DFT results

With PBEsol+D3(BJ), we obtain for wurtzite ZnO [P63mc] a volume of 11.6 Å³/atom. In experiments on it, the volume is 11.90 Å³/atom (293 K, diffraction).

Calculations on lanthanum dititanate pyrochlore with DFT (PBEsol) yield a volume of 12.7 Å³/atom. Experimentally, La2Ti2O7 (P21) has a volume of 12.65 Å³/atom (diffraction).

With DFT (PBEsol), we obtain for trigonal ordered Sc₀.₅Ga₀.₅N [#156] (+3% (11-20) biaxial strain) a volume of 13.2 Å³/atom.

Calculations on triclinic ordered Ge₀.₅Si₀.₅SSe [#1] (P1 atomic arrangement with 67% mixed pairs) with PET-OMAD-S (machine-learned potential) yield a volume of 24.5 Å³/atom.

Calculations on trigonal AlBN₂ [#156] with AM05 yield a volume of 8.2 Å³/atom.

Calculations on hexagonal Ti₂PSn [#194] with PET-OMat-S (machine-learned potential) yield a volume of 18.1 Å³/atom.

Calculations on scheelite-type NaO4I [I41/a] (-1.5% biaxial strain in the (001) plane) with optB88-vdW yield a volume of 14.2 Å³/atom. As measured, unstrained NaO4I (I41/a) has a volume of 14.18 Å³/atom (diffraction).

Calculations on monoclinic AuSbP₂O₇ [#5] with DFT (PBEsol) yield a volume of 13.5 Å³/atom.

Calculations on GaAl2Sb3 [P3m1] with DFT (PBE) yield a volume of 30.3 Å³/atom.

With r2SCAN meta-GGA, we obtain for BaCoF4 [Cmc21] a volume of 14.8 Å³/atom. When BaCoF4 (Cmc21) is measured, the volume is 15.11 Å³/atom (296 K, diffraction).

With rSCAN, we obtain for B2 ZrRu [Pm-3m] a volume of 17.2 Å³/atom. In the lab, ZrRu (Pm-3m) shows a volume of 17.16 Å³/atom (diffraction).

Calculations on KAg4In6 [P-6m2] with DFT-LDA yield a volume of 22.3 Å³/atom.

With DFT (PBEsol), we obtain for Ti2C [Fd-3m] a volume of 13.0 Å³/atom.

Calculations on monoclinic ordered Ga₀.₆Al₀.₄P₀.₈As₀.₂ [#8] with PET-MAD-S 1.6+D3(BJ) (machine-learned potential) yield a volume of 20.5 Å³/atom.

With MACE-MPA-0+D3(BJ) (machine-learned potential), we obtain for In2CrO6 [P-31m] (+3% uniaxial strain along [0001]) a volume of 12.0 Å³/atom.

Calculations on tetragonal bismuth oxychloride [#129] with MACE-MPA-0+D3(BJ) (machine-learned potential) yield a volume of 18.6 Å³/atom. In the lab, it shows a volume of 18.49 Å³/atom (293 K, diffraction).

Calculations on Sr2OBr2 [Cmmm] with DFT (PBE) yield a volume of 27.6 Å³/atom.

With r2SCAN meta-GGA, we obtain for β-Sn-type indium antimonide (-1% (001) biaxial strain) a volume of 27.2 Å³/atom. Experimentally, unstrained InSb (F-43m) has a volume of 34.12 Å³/atom (diffraction).

With DFT (PBEsol), we obtain for rhombohedral intermetallic TiCu [#166] a volume of 13.8 Å³/atom. Measurements on TiCu (P4/mmm) find a volume of 14.08 Å³/atom (diffraction).

Calculations on orthorhombic intermetallic Ho₆Co₂Ga [#71] with DFT (PBE) yield a volume of 23.7 Å³/atom. Experimentally, Ho6Co2Ga (Immm) has a volume of 23.72 Å³/atom (diffraction).

With DFT (PBEsol), we obtain for TaVO5 [P2/m] a volume of 15.6 Å³/atom. In the lab, TaVO5 (Pnma) shows a volume of 16.19 Å³/atom (diffraction).

Calculations on monoclinic ordered PtSi₀.₂₅Ge₀.₇₅ [#6] (+0.5% (100) biaxial strain) with DFT (PBEsol) yield a volume of 15.9 Å³/atom.

With DFT (PBE), we obtain for tetragonal Hf₃SnO₈ (hafnium tin oxide) [#123] a volume of 11.0 Å³/atom.

Calculations on monoclinic Ba₃Sn₂As₄ (barium tin arsenide) [#14] with DFT-LDA yield a volume of 31.5 Å³/atom. Experiment gives Ba3Sn2As4 (P21/c) a volume of 32.65 Å³/atom (diffraction).